Simulation summary

We ran HSE03 on a (11-20)-oriented surface of ordered Mg0.2Cd0.8Se0.4Te0.6 (No. 160) (film thickness 6.7 Å) and found that its E_vac − E_CBM is 3.68 eV. We ran DFT (LDA) on a (10-10)-oriented surface of Ca1 Sc1 Se2 (No. 166) (film thickness 3.4 Å) and found that its N(E) within ~0.2 eV of E_F is 0.827 states/eV per atom. When Hf1 Ir6 Ta1 (No. 225) is calculated with DFT (PBEsol), the volume is 14.8 Å³/atom. When a (10-10)-oriented surface of Pb2 S2 Sn1 Te1 (No. 164) (film thickness 11.1 Å) is calculated with DFT (PBEsol) (remark: doubtful: the cell's symmetry or starting geometry may have kept it from a lower structure), the calculated smallest direct gap is 0.761 eV. We ran DFT (r2SCAN) on Ba3 O9 Sr1 Ta2 (No. 164) and found that its volume is 15.6 Å³/atom. Measurements on Ba3 O9 Sr1 Ta2 (P63/mmc) find a volume of 16.34 Å³/atom (diffraction). When a (001)-oriented surface of Ca4 Cu1 Ir1 (No. 15) (film thickness 5.3 Å) is calculated with DFT (r2SCAN), the calculated energy gap is 0.00 eV. When Ag1 Cr1 Se3 Sn1 (No. 63) is calculated with DFT (PBEsol) (remark: doubtful: differences from other cells or methods may come from unequal k-meshes, smearings or other settings), the degree of spin polarisation around E_F is 70.48 %. When Cl_Se in Ga2 Se2 Te1 (No. 109) (sublattice concentration 1/12) is calculated with MS0 (remark: doubtful: it includes the strain energy of another functional's geometry), the energy of substitution is 0.85 eV. We ran DFT (r2SCAN) on the (10-11) surface of Pd2Ni2Zn3 (R-3m) (7.0 Å film) and found that its workfunction is 4.25 eV. When a neutral Sn interstitial in ZrTi2SnS8 (P2/m) (24-atom cell, from the pure elements) is calculated with SCAN+rVV10 (remark: doubtful: it includes the strain energy of another functional's geometry), the formation energy E_f is 0.80 eV. When the (110) surface of WFe2Al (P4/mmm) (12.1 Å film) is calculated with HSEsol, the workfunction is 4.89 eV. When ScInGaN3 (C2/m) is calculated with r2SCANh, the calculated largest spacing between adjacent energy levels near the Fermi level is 2.633 eV and the calculated energy of the lowest unoccupied state relative to the highest occupied state is 2.633 eV.